Calculated properties

MgCdZnTe3 [P3m1] by PBEsol+D3(BJ) → computed smallest direct gap 0.978 eV
MgZnO2 [P-6m2] by GW (G0W0@PBE) → computed smallest direct gap 3.787 eV; vs measured: MgZnO2 (alloy, P63mc): band gap = 4.5 eV (film)